{"formula": "Al₂Ti₂GeO₉", "sg": "No. 15", "xc": "r2SCAN, from the elastic constants", "polycrystalline longitudinal sound velocity [km/s]": 9.23, "polycrystalline shear wave velocity v_s [km/s]": 5.08, "θ_D from the elastic constants C_ij [K]": 792}
{"formula": "YBiAl₂O₆", "sg": "No. 146", "case": "(011̄2) surface", "xc": "r2SCAN", "γ_surf [J/m^2]": 1.37}
{"formula": "ordered InGeSiAs₀.₂₅P₀.₇₅", "sg": "No. 8", "xc": "r2SCAN+rVV10", "volume per atom [A^3/atom]": 23.4}
{"formula": "Tl₄PbBi₃", "sg": "No. 140", "xc": "r2SCAN", "volume per atom [A^3/atom]": 32.1}
{"formula": "Sc₃Si₅", "sg": "No. 189", "xc": "r2SCAN", "magnetic moment per atom [Bohr magnetons per atom]": 0.00}
{"formula": "L10 NiZn", "xc": "PBEsol, at 300 K with vibrations", "PBEsol volume at 300 K including vibrational effects [A^3/atom]": 11.62, "observed": "volume 12.19 Å³/atom (diffraction)"}
{"formula": "Ca₂CdSbAs", "sg": "No. 36", "case": "temperature: 300", "xc": "Boltzmann equation in PET-MAD, on a structure that the potential relaxed and DFT didn't", "coherence fraction κ_C/κ_L at 300 K (MLIP, BTE) [%]": 6.79, "τ_4ph⁻¹/τ_tot⁻¹ for heat-carrying phonons at T = 300 K (machine-learned potential, Boltzmann equation) [%]": 5.6, "Λ_50 at 300 K (phonon BTE, MLIP) [nm]": 25.8, "κ_lat (a axis, 300 K, MLIP-BTE) [W m⁻¹ K⁻¹]": 2.33, "phononic thermal conductivity κ_ph parallel to the crystallographic b axis at 300 K from the BTE with a machine learning potential (MLP) [W m⁻¹ K⁻¹]": 1.27, "lattice thermal conductivity κ_L in the c direction at 300 K from the phonon BTE with a machine learning interatomic potential [W m⁻¹ K⁻¹]": 1.49}
{"formula": "Bi3FeMo2O12", "sg": "C2/c", "xc": "r2SCAN+U", "shear modulus G [GPa]": 38, "Young's modulus [GPa]": 99}
{"formula": "NiTiTe3", "sg": "R-3", "xc": "r2SCAN", "ρ [g/cm³]": 6.63, "energy relative to the most stable decomposition products [meV atom⁻¹]": 96, "E_coh per atom [eV/atom]": 3.71, "N(E_F) [per eV per atom]": 0.34}
{"formula": "Tm5AsS5", "sg": "C2/m", "xc": "r2SCAN", "E_form [eV/atom]": -2.26}
{"formula": "Ni₆CrO₈", "sg": "No. 115", "xc": "r2SCAN+U+rVV10", "magnetic moment per atom [Bohr magnetons per atom]": 0.00}
{"formula": "chromium borate (CrBO₃)", "sg": "No. 167", "xc": "r2SCAN+U", "ρ [g/cm³]": 4.24, "energy relative to the most stable decomposition products [meV atom⁻¹]": -46}